formula	lab value	theory	electronic density of states near the Fermi level (within about 0.2 eV) [states/eV per atom]	Fermi-surface average of vF [10⁵ m/s]	unscreened plasma energy averaged over polarisation directions [eV]	(ρλ)_avg over directions [10⁻¹⁶ Ω m²]
fcc Al	plasma energy 15.1 eV (Drude plasma energy), product of resistivity and mean free path 7.6 10⁻¹⁶ Ω m² (single crystal, by Fuchs' model, residual resistivity against thickness)	DFT-PBEsol	0.384	14.90	12.44	5.007